Task: estimate the HISS result for Al4NAs2P [P3m1].
Answer: V/N 19 Å³/atom

Task: estimate the DD-r2SCANH result for SrLa2SnO6 [R3].
Answer: theoretical direct gap E_g,dir 6.561 eV

Q: What does r2SCAN give for Li2YO6I [R-3]?
A: The ε(0) is 13.

Q: What does HSE06 give for CaSn2Te3 [Immm]?
A: The theoretical band-gap energy is 0.8 eV.

Q: What does HISS give for Mg2In3 [R-3m]?
A: The theoretical band-gap energy is 0.0 eV.

Task: estimate the PBEsol result for Sr4TeSI2 [P2/m].
Answer: incompressibility 31 GPa

Task: estimate the r2SCAN+SOC result for Au3AgBi2 [I4/mmm].
Answer: formation energy from the elements 0.2 eV per atom

Q: What does r2SCAN+D3(BJ) give for ordered Zr0.75Ti0.25S2 [R-3m]?
A: The formation energy from the elements is -1.8 eV per atom.

Q: What does PET-OMAD-S (machine-learned potential) give for Na2SrPbBr6 [R3]?
A: The elastic stiffness coefficient c44 is 7.85 GPa, the Poisson's ratio ν_H in the Hill approximation is 0.357, the polycrystalline P-wave velocity is 2.546 km/s, the polycrystalline transverse sound velocity is 1.199 km/s and the Debye temperature from elastic constants is 125.4 K.

Q: What does PBEsol give for TaPd2P2 [P-3m1] (keeping the ZrPd2P2 lattice)?
A: The ρλ figure of merit for c-axis transport is 10.78 10⁻¹⁶ Ω m².

Q: What does r2SCAN give for ordered LaP0.5Sb0.5 [P4/mmm]?
A: The formation energy from the elements is -1.6 eV per atom.

Q: What does LDA give for Y2Hf2GeSi [P4mm]?
A: The density of electronic states g(E) within roughly 0.2 eV on either side of the Fermi level is 0.861 states/eV per atom.

Task: estimate the PET-OMat-S (machine-learned potential) result for cubic double perovskite Ba2MgReO6.
Answer: V/N 14 Å³/atom
Experimentally, it has a volume of 13.21 Å³/atom (diffraction).

Task: estimate the HSE06 result for Lu2BiTe [R-3m].
Answer: density of electronic states g(E) within roughly 0.2 eV on either side of the Fermi level 0.357 states/eV per atom and ⟨v_F⟩ 6.997 10⁵ m/s

Task: estimate the PET-OMat-S (machine-learned potential) result for Cr2AlB [P63/mmc].
Answer: formation energy from the elements -0.1 eV per atom

Task: estimate the BEEF-vdW result for NbAgCoNi3 [R3m].
Answer: V/N 13 Å³/atom